[GGA-PBE] delafossite LaCuO2 in R-3m (remark: doubtful): reciprocal of the direction-averaged inverse hole effective mass = 2.071 m₀
[GGA-PBEsol] AlB2N2P in I-4m2, #119: E_f = -0.7 eV atom⁻¹
[GGA-PBEsol] γ-CuBr, at 0.5 GPa (remark: without LO-TO splitting): highest optical phonon frequency at Γ = 149 1/cm; vs expt.: CuBr (F-43m) at ambient pressure: highest zone-centre phonon 138 cm⁻¹ (single crystal, 80 K, Raman)
[GGA-PBEsol] zincblende Si0.5Ge0.5 in F-43m, #216: cell volume per atom = 21 Å3/atom
[GGA-PBEsol] tantalum vanadium nitride TaV2N3 in P-6m2, #187: bulk modulus K = 352 GPa
[HSE03] BN in P-6m2, #187, -3% biaxial strain in the (0001) plane: calculated energy band gap = 5.6 eV; vs expt.: unstrained BN (P-6m2): optical gap 6.04 eV (deep-UV cryogenic micro-photoluminescence of the exciton)
[GGA-PBEsol] MgHgS2 in P-4m2, -2% uniaxial strain along [001]: cell length a = 4.145 Å, c-axis lattice parameter = 5.538 Å, mass per unit volume = 5.043 g/cc, average nearest-neighbor distance = 2.469 Å, shortest S nearest-neighbour distance = 2.445 Å, maximum first-shell bond length around sulfur = 2.542 Å
[r²SCAN+D4] barium copper sulfide BaCu2S2 in I4/mmm, #139, -1.5% biaxial strain in the (001) plane: calculated minimum direct band gap = 0.614 eV; vs expt.: unstrained BaCu2S2 (α, Pnma): band gap 2.3 eV
[GLLB-SC] zincblende ZnSe: calculated energy band gap = 2.4 eV; vs expt.: band gap 2.7 eV (zincblende, 298 K)
[GGA-PBE] hexagonal ZnS, +1.5% biaxial strain in the (0001) plane: cell volume per atom = 21 Å3/atom; vs expt.: unstrained ZnS (P63mc): volume 19.81 Å³/atom (diffraction)
[r²SCAN] antifluorite Rb2O in Fm-3m, #225: calculated minimum direct band gap = 2.517 eV
[GGA-PBEsol] fluorite-type SrCl2 in Fm-3m, +1% biaxial strain in the (110) plane, other dimensions held: strain-induced change in total energy = 1.114 meV/atom, average in-plane stress (tensile positive) = 0.814 GPa
[r²SCAN] MgGeO3 ilmenite: reciprocal of the direction-averaged inverse hole effective mass = 1.931 m₀
[r²SCAN] AlB2-type YB2, at 12 GPa: calculated energy band gap = 0.0 eV; vs expt.: YB2 (P6/mmm) at ambient pressure: band gap 0 eV (metallic, no gap)
[EAM (force field)] L11 CuPt in R-3m, #166, at 5 GPa: cell volume per atom = 12 Å3/atom
[GGA-PBEsol] AgCuAl3 intermetallic in P3m1, #156: bulk modulus K = 101 GPa